First-principles data

- GdFe2B2(100) (I4/mmm), film thickness 3.6 Å: HSE06 theoretical VBM–CBM gap 0.00 eV
- SnSi5C6 (Pmm2), neutral C vacancy (site 1 of 4), 72-atom cell: PBEsol (remark: doubtful) net spin magnetic moment per cell 0.166 μB, largest on-site spin moment 0.008 μB
- BeZnGe2N4 (I-4), lead incorporated on the germanium sublattice (site 2 of 2), site fraction 1/10: PBEsol+D3 (remark: doubtful: it includes the strain energy of another functional's geometry) energy of substitution 3.06 eV
- HfGeO4 (P21212): PBEsol harmonic average of the effective mass of holes over crystal directions 1.513 mₑ, G_Hill 80.98 GPa, E_VRH 215.5 GPa, VRH Poisson's ratio 0.331, polycrystalline longitudinal sound velocity 6.244 km s⁻¹
- Y3IrAu2In3(10-10) (P-62m), film thickness 19.8 Å: vdW-DF-C09 work function 3.09 eV
- NaAlSi (P4/nmm): PET-OMAD-S (machine-learned potential) E_form -0.09 eV per atom
- Hg3STe2 (Imm2): r2SCAN average volume per atom 32.1 Å³ per atom
- SrTiO3(100) (P21/m), film thickness 5.4 Å: PBEsol electron affinity 1.49 eV; vs measured: SrTiO3 (perovskite, Pm-3m): electron affinity = 4.1 eV (single crystal)
- ordered Ge0.75Si0.25 (R-3), neutral silicon vacancy, 64-atom host supercell: PBEsol N(E) within ~0.4 eV of E_F 0.180 states/eV per atom
- CaAg3Ga3 (P21/m), (010) surface, 10.9 Å film: HSE12s theoretical VBM–CBM gap 0.00 eV
- Ca3W2N6, (101) film, ~8 Å thick, indexed on the ordered crystal's axes, outermost N replaced by P: PBEsol theoretical VBM–CBM gap 0.74 eV
- BaLaO (P4/nmm): r2SCAN N(E) within ~0.4 eV of E_F 1.089 states/eV per atom